Within PBE, a neutral S$_\text{Se}$ center in a sheet of Ge$_2$SSe (32-atom cell) is found to have an electron affinity of 3.3 eV.
the tetragonal K$_2$RbCl$_3$ (110) surface (space group I4/mmm, no. 139) (12.7 Å film) was studied in PBEsol, where its electron affinity equals 1.2 eV.
A (110) surface slab of BN (about 8 Å thick, with Al for the outermost B) was studied in PBEsol, where its electron affinity equals 2.8 eV.
the zinc-blende GaP (110) surface (space group F-43m, no. 216) (15.4 Å film) was studied in HSE06@PBE, where its electron affinity equals 4.0 eV. Measurements on the (110) surface of GaP (F-43m) find an electron affinity of 3.45 eV (single crystal, (110) face, cleaved surface, approximate preliminary value, photoemission).
Within PBEsol, the orthorhombic InGaS$_2$Te (010) surface (space group Imm2, no. 44) (15.0 Å film) is found to have an electron affinity of 3.4 eV.
Within HSE06, the diamond cubic Si (110) surface (space group Fd-3m, no. 227) (9.7 Å film, hydrogen-capped) is found to have an electron affinity of 3.4 eV.
Within PBEsol, a 2D form of InGaTe$_2$ (remark: doubtful) is found to have an electron affinity of 3.9 eV.
A sheet of rhombohedral Bi2Se3 (space group R-3m) (2 layers) was studied in PBEsol+D3, where its electron affinity equals 5.2 eV.
Within LDA, a 2D form of monoclinic W$_2$S$_3$Se (space group P2$_1$/m, no. 11) (1 layer) (remark: doubtful) is found to have an electron affinity of 3.8 eV.
A 2D form of MoO$_3$-II (space group P2$_1$/m, no. 11) (2 layers) was studied in optB88-vdW, where its electron affinity equals 7.0 eV. Experiment gives MoO3 (Pnma) an electron affinity of 6.4 eV.
the trigonal MgZnO$_2$ (11-20) surface (space group P3m1, no. 156) (8.2 Å film) was studied in r2SCAN, where its electron affinity equals 3.3 eV.
Within PBEsol, the orthorhombic Pb$_2$ZrTiO$_6$ (010) surface (space group Amm2, no. 38) (12.0 Å film) is found to have an electron affinity of 3.1 eV.
Within rSCAN, a 2D form of orthorhombic WMoTe$_4$ (space group Pmma, no. 51) (1 layer) is found to have an electron affinity of 3.8 eV.
The (11-20) surface of ZnSiPAs (space group R3m) (7.8 Å film) was studied in PBEsol, where its electron affinity equals 4.8 eV.
Within PBE0@PBE, the (10-10) surface plane of zincite (ZnO) (5.7 Å film) is found to have an electron affinity of 4.1 eV. Experiment gives it an electron affinity of 4.6 eV ((10-10) face).
Within PBEsol, a 2D form of CrSBr is found to have an electron affinity of 5.5 eV.